Calculated properties

Q: What does r2SCAN meta-GGA give for MgIrGa (I4mm)?
A: The bulk modulus B is 124 GPa.

Q: What does GAM give for the cesium oxide CsO (Cmce) (+2.25% uniaxial strain along [010])?
A: The static ε_r is 9.7.

Q: What does GGA-PBEsol give for LiNbO3-type MgSiO3?
A: The cell volume per atom is 8.4 Å³ per atom.
Experiment gives MgSiO3 (Pbca) a volume of 10.39 Å³/atom (diffraction).

Task: estimate the LAK result for the tungsten titanium molybdenum telluride WTiMo2Te8 (Pmm2) (at 1.5 GPa).
Answer: near-Fermi-level density of states (DOS, window half-width ≈ 0.4 eV) 0.386 states/eV per atom

Task: estimate the r2SCAN meta-GGA result for the calcium indium silicide CaIn2Si2 (C2/m).
Answer: cell volume per atom 24.4 Å³ per atom

Task: estimate the GGA-PBEsol result for Z phase (NbCrN) (-2% uniaxial strain along [001]).
Answer: near-Fermi-level density of states (DOS, window half-width ≈ 0.2 eV) 0.392 states/eV per atom, E(ε) − E(0) 7.297 meV per atom and uniaxial tensile stress (negative in compression) -10.64 GPa

Task: estimate the GGA-PBEsol result for Cu4SnGeS6 (Cm) (+1% biaxial strain in the (100) plane) (remark: without LO-TO splitting).
Answer: top zone-centre optical mode 359 cm-1

Q: What does GGA-PBEsol give for LaTeF (R-3m)?
A: The E_f is -2.60 eV per atom.

Task: estimate the r2SCAN meta-GGA result for rocksalt RaSe (Fm-3m).
Answer: crystallographic density D_x 6.311 g cm⁻³, average nearest-neighbor distance 3.424 Å, unit cell dimension a 6.847 Å and mean bond length between the Se site and its 6 nearest neighbours 3.424 Å
In experiments on RaSe (Fm-3m), the density is 6.43 g/cm³ and a = 6.8 Å.

Q: What does GGA-PBEsol give for MgCdHg2S4 (P3m1)?
A: The hole effective mass m_h* harmonically averaged over directions is 0.168 m0, the isotropic shear modulus μ (Hill approximation) is 16.39 GPa, the Young's modulus (Voigt–Reuss–Hill average) is 45.02 GPa, the second-order elastic constant C11 is 83.33 GPa and the second-order elastic constant C12 is 51.88 GPa.

Q: What does r2SCAN meta-GGA give for CdCN2 (R-3m) (-1.5% biaxial strain in the (11-20) plane)?
A: The E(ε) − E(0) is 3.806 meV per atom and the mean biaxial stress (tension positive) is -2.887 GPa.

Task: estimate the r2SCAN meta-GGA result for the gold indium antimonide Au2In3Sb (R3m).
Answer: E_f -0.20 eV per atom

Q: What does SevenNet-l3i5+D3(BJ) (machine-learned potential) give for the lanthanum bismuth sulfide La3BiS3 (C2/m)?
A: The isotropic shear modulus μ (Hill approximation) is 15.48 GPa, the Young's modulus (Voigt–Reuss–Hill average) is 42.07 GPa, the ν_VRH is 0.359, the longitudinal wave speed c_L in a polycrystal is 3.674 km/s, the transverse elastic wave velocity in the polycrystal is 1.725 km/s and the Debye temperature from elastic constants is 180.4 K.

Q: What does GFN1-xTB (tight binding) give for 3R-MoSe2 (R3m) (-1% uniaxial strain along [11-20]) (remark: doubtful: it relaxed to a cell whose proportions differ from the given one's by over 8%; without LO-TO splitting)?
A: The top zone-centre optical mode is 291 cm-1.
In experiments on MoSe2 (bilayer, P63/mmc), the highest zone-centre phonon is 354 cm⁻¹ (few layers, 2 layers, 4 K, near-resonant Raman).

Q: What does PBEsol on HSE06 bands+SOC give for Sc2SSe2 (Immm)?
A: The directionally averaged electron mobility at 300 K is 89.68 cm²/Vs and the direction-averaged hole drift mobility at 300 K is 145.8 cm²/Vs.

Q: What does vdW-DF give for Zr2CN4 (P-3m1)?
A: The hole effective mass m_h* harmonically averaged over directions is 2.263 m0.

Task: estimate the GGA-PBEsol result for HgZn3STe3 (P3m1) (+0.8% biaxial strain in the (10-10) plane).
Answer: E(ε) − E(0) 0.860 meV per atom and mean biaxial stress (tension positive) 0.660 GPa

Q: What does r2SCAN meta-GGA give for B2 RuAl (Pm-3m) (+0.75% biaxial strain in the (110) plane)?
A: The crystallographic density D_x is 7.943 g cm⁻³, the average nearest-neighbor distance is 2.580 Å, the minimum first-shell distance around Ru is 2.580 Å, the maximum first-shell Ru–neighbour separation r_max is 2.602 Å and the lattice strain perpendicular to the (110) planes is -0.523 %.
Experimentally, unstrained RuAl (B2, Pm-3m) has a density of 7.95 g/cm³.

Q: What does GGA-PBEsol give for intermetallic CuIr3 (Cmmm)?
A: The near-Fermi-level density of states (DOS, window half-width ≈ 0.4 eV) is 1.305 states/eV per atom, the isotropic shear modulus μ (Hill approximation) is 142.8 GPa, the Young's modulus (Voigt–Reuss–Hill average) is 373.7 GPa, the ω_max(Γ) of the simulation cell is 220.3 cm-1, the ν_VRH is 0.308 and the longitudinal wave speed c_L in a polycrystal is 5.129 km/s.

Q: What does MACE-MPA-0 (machine-learned potential) give for intermetallic ZnPtAl5 (P4/mmm)?
A: The E_f is -0.31 eV per atom.

Q: What does GGA-PBEsol give for the lanthanum silver silicide LaAg3Si (I4mm)?
A: The Debye temperature from elastic constants is 199.6 K.

Q: What does GGA-PBEsol give for LT-TiPtGe (-1.6% biaxial strain in the (001) plane)?
A: The E(ε) − E(0) is 5.605 meV per atom and the mean biaxial stress (tension positive) is -3.058 GPa.

Q: What does GGA-PBEsol give for SrSbPO6 (P312) (remark: doubtful)?
A: The hole effective mass m_h* harmonically averaged over directions is 4.789 m0.

Task: estimate the HSE06 hybrid DFT result for GeSi5C5Sn (P3m1) (at 10 GPa).
Answer: calculated VBM–CBM gap 0.00 eV

Q: What does GGA-PBEsol give for MgZr2Al (P4/mmm)?
A: The calculated VBM–CBM gap is 0.00 eV.

Task: estimate the HSE06 hybrid DFT result for Na2NiSnTe4 (I-4).
Answer: calculated minimum vertical band gap 0.814 eV and hole effective mass m_h* harmonically averaged over directions 0.715 m0

Q: What does HSE06 hybrid DFT give for the magnesium boride MgB (R-3m)?
A: The calculated VBM–CBM gap is 0.00 eV.

Q: What does GGA-PBEsol give for the barium magnesium arsenide BaMg2As2 (Fddd)?
A: The min. optical phonon freq. at Γ (imag. as negative) is 37.67 cm-1, the orientation-averaged phonon thermal conductivity at 300 K is 1.195 W/(m·K) and the κ_l,avg (300 K, no isotope scattering) is 1.204 W/(m·K).

Task: estimate the BEEF-vdW result for HfTh2O3I6 (Cm).
Answer: cell volume per atom 29.4 Å³ per atom

Task: estimate the HSE06 hybrid DFT result for Li2CdCl2Br2 (Cmmm).
Answer: calculated minimum vertical band gap 4.487 eV, isotropic shear modulus μ (Hill approximation) 8.69 GPa, Young's modulus (Voigt–Reuss–Hill average) 23.12 GPa, ν_VRH 0.331, longitudinal wave speed c_L in a polycrystal 3.058 km/s and transverse elastic wave velocity in the polycrystal 1.537 km/s

Task: estimate the r2SCAN meta-GGA result for the indium gallium nitride InGaN2 (P3m1) (-1% uniaxial strain along [0001]).
Answer: average strain perpendicular to the loading direction 0.266 %

Task: estimate the AM05 result for Sb2OSeS (P1) (remark: doubtful: the cells may differ in a second way, such as a distortion that only some of them made, so their differences needn't come from the stated change).
Answer: calculated VBM–CBM gap 0.45 eV